DFT results

We ran PBE0 on szomolnokite (FeSO₄·H₂O) and found that its K0 is 48 GPa. Experimentally, FeSO4·H2O (C2/c) has a bulk modulus of 45.2 GPa (high-pressure XRD).
When PbF2 [Fm-3m] is calculated with PBEsol, Reuss's bound at 300 K, on the crystal relaxed again in that, the K0 is 67 GPa. In experiments on PbF2 (Fm-3m), the bulk modulus is 61.1 GPa (cubic, 300 K).
When lead metasilicate [No. 13] is calculated with rVV10, the volume is 15.2 Å³ per atom. As measured, it has a volume of 14.93 Å³/atom (diffraction).
When B2 RuSc [No. 221] is calculated with AM05, the lattice parameter a is 3.165 angstrom. Experimentally, RuSc (Pm-3m) has a = 3.203 Å (experimental lattice constant quoted from earlier work).
We ran SCAN on TlAsSe₂ [No. 14] and found that its calculated electronic band gap is 1.29 eV.
When rock-salt SrSe [Fm-3m] (on the r2SCAN+rVV10 structure) is calculated with G0W0@HSE06, the calculated electronic band gap is 4.17 eV. Experiment gives SrSe (Fm-3m) a band gap of 3.81 eV (NaCl structure, 2 K, indirect, X-Gamma).
When alpha-tin [No. 227] is calculated with HSE06+D3, the elastic stiffness coefficient c33 is 75.5 GPa, the elastic stiffness coefficient c44 is 36.6 GPa and the elastic stiffness coefficient c66 is 36.6 GPa. As measured, it has a C44 of 32 GPa (inelastic neutron scattering data).
When Tl₃AsS₄ [No. 62] is calculated with vdW-DF-cx, the calculated smallest valence-to-conduction band separation at the same k-point is 1.30 eV. Experiment gives it a band gap of 1.8 eV.
We ran PBE0 on Heusler GaVNi₂ and found that its Ni spin magnetic moment ms is 0.11 Bohr magnetons and its V spin magnetic moment ms is 0.49 Bohr magnetons.
When ruthenium dioxide [No. 205] is calculated with BEEF-vdW, the net spin moment is 0.00 μB per atom.
We ran G0W0@r2SCAN on LaCsP₄O₁₂ [No. 4] (r2SCAN-optimized structure) and found that its calculated smallest valence-to-conduction band separation at the same k-point is 9.05 eV.
When CsTbCdSe3 [Cmcm] is calculated with LDA, the ΔEf is -1.38 eV atom⁻¹.
When chalcopyrite copper indium telluride is calculated with r2SCANh, the characteristic Debye temperature Θ is 207 K. In experiments on CuInTe2 (I-42d), the Debye temperature is 191 K (chalcopyrite, calorimetric, 0 K value, low-temperature specific heat).
We ran r2SCAN with independent particles and HSE06's gap, where absorption reaches 1 per μm on RbH₃Se₂O₆ [No. 19] (r2SCAN-optimized structure) (remark: by direct transitions alone, 0.08 eV above the indirect gap) and found that its calculated Eg^opt is 5.71 eV. Experimentally, it has an optical gap of 4.84 eV (single crystal, 293 K, optical absorption edge).
We ran G0W0@PBE on wurtz-kesterite SnZnLi₂Se₄ (r2SCAN-optimized structure) and found that its calculated electronic band gap is 2.86 eV. When it is measured, the band gap is 2.0 eV (monoclinic).
We ran G0W0 and the Bethe-Salpeter equation, for the lowest exciton, which may be dark or indirect on Li3N [P6/mmm] (on the r2SCAN structure) (remark: estimated for the indirect exciton, with the direct one at 2.34 eV) and found that its calculated Eg^opt is 2.13 eV. In the lab, it shows a band gap of 2.2 eV (300 K).
We ran BLYP on delta-niobium nitride and found that its ΔEf is -0.85 eV atom⁻¹. In the lab, NbN (hexagonal) shows a formation enthalpy of -56.8 kcal/mol, or -1.23 eV/atom.
We ran LAK on V₂NaO₄ [No. 15] and found that its volume is 11.8 Å³ per atom. Experimentally, V2NaO4 (C2/c) has a volume of 11.58 Å³/atom (293 K, diffraction).
We ran PBE+D3 on erbium monosilicide [No. 63] and found that its volume is 20.3 Å³ per atom. Experiment gives ErSi (Cmcm) a volume of 20.49 Å³/atom (diffraction).
When franklinite (zinc ferrite) is calculated with PBE, the K0 is 155 GPa. Experiment gives it a bulk modulus of 180 GPa (spinel, powder, 298 K, isothermal, 2nd-order Birch-Murnaghan fit, K'=4 fixed, high-pressure X-ray diffraction).
We ran r2SCAN0 on chalcopyrite copper aluminum disulfide and found that its K0 is 85 GPa. Measurements on it find a bulk modulus of 94 GPa (chalcopyrite).
We ran PBEsol on B6P [R-3m] and found that its calculated smallest valence-to-conduction band separation at the same k-point is 2.42 eV.
We ran RPBE on Pb₅S₂I₆ [No. 12] (remark: it relaxed far from the starting structure) and found that its lattice parameter a is 16.945 angstrom, its lattice parameter b is 4.651 angstrom, its length of lattice vector c is 15.993 angstrom and its angle between the a and c axes is 101.17 degrees. As measured, it has a = 14.338, b = 4.437, c = 14.552 Å (single crystal, single-crystal X-ray diffraction, on the paper's own axes).
When Heusler InMnCu₂ is calculated with PBE, the lattice parameter a is 6.206 angstrom. In the lab, InMnCu2 (Fm-3m) shows a = 6.206 Å (L21, 298 K).